First-principles data

We ran r²SCAN on Co2Ni (I4/mmm) and found that its formation energy is 0.0 eV atom⁻¹.

We ran HSE on NdZnPO (R-3m) and found that its formation energy is -1.9 eV atom⁻¹.

We ran r²SCAN on IrAlSi6 (R-3) and found that its formation energy is -0.2 eV atom⁻¹.

When Cs2HgSiSe4 (Fddd) is calculated with r²SCAN, the formation energy is -1.0 eV atom⁻¹.

We ran r²SCAN on HgGeF6 (P-1) and found that its formation energy is -2.2 eV atom⁻¹.

We ran r²SCAN on tantalum diantimonide (TaSb2) (C2/m) and found that its formation energy is -0.2 eV atom⁻¹.

When CsAg3Hg2SnAs4Se12 (C2) is calculated with r2SCAN+rVV10, the formation energy is -0.3 eV atom⁻¹.

When Hf3As4 (I-43d) is calculated with HSE, the formation energy is -0.9 eV atom⁻¹.

We ran r²SCAN on V2CSb (P6_3/mmc) and found that its formation energy is -0.4 eV atom⁻¹.

When LiTlS (R-3m) is calculated with vdW-DF-cx, the formation energy is -0.8 eV atom⁻¹.

We ran vdW-DF3-opt2 on GaSiAsSe (P-3m1) and found that its formation energy is -0.3 eV atom⁻¹.

When K15NaNi8O16 (Cm) is calculated with r2SCAN+U, the formation energy is -1.3 eV atom⁻¹.

We ran SCAN on BaSr4Ti8Sn3O24 (Pmm2) and found that its formation energy is -3.1 eV atom⁻¹.

We ran r²SCAN on MgNb2N3 (P63/mcm) and found that its formation energy is -1.4 eV atom⁻¹.

We ran r²SCAN on TiV2Cu (P4/nmm) and found that its formation energy is -0.1 eV atom⁻¹.

When iron monoselenide (FeSe) (I-4m2) is calculated with r2SCANh, the formation energy is -0.5 eV atom⁻¹. Experiment gives FeSe (P4/nmm) a formation enthalpy of -75.3 kJ/mol (298 K).

We ran r²SCAN on ScAlTeO6 (P321) and found that its formation energy is -2.5 eV atom⁻¹.

When cristobalite-like germanium(IV) selenide (I-42d) is calculated with r2SCAN+rVV10, the formation energy is -0.3 eV atom⁻¹. Experiment gives GeSe2 (P21/c) a formation enthalpy of -102 kJ/mol (by combustion calorimetry in fluorine).

We ran r²SCAN on Li2Mg12ScAlO16 (R-3m) and found that its formation energy is -3.0 eV atom⁻¹.

When A15 Nb3Ga (Pm-3n) is calculated with GGA-PBEsol, the formation energy is -0.2 eV atom⁻¹.

We ran r2SCAN+rVV10 on NiAs-type nickel monotelluride (P6_3/mmc) and found that its formation energy is -0.2 eV atom⁻¹. In the lab, NiTe (P63/mmc) shows a formation enthalpy of -35.6 kJ/mol, or -0.184 eV/atom (hexagonal, 298 K).

We ran r²SCAN on LaMnB4 (Cmmm) and found that its formation energy is -0.5 eV atom⁻¹.

We ran r²SCAN on Mo2MnB2 (P4/mbm) and found that its formation energy is -0.5 eV atom⁻¹.

We ran r²SCAN on BaInO (Pbcm) and found that its formation energy is -1.8 eV atom⁻¹.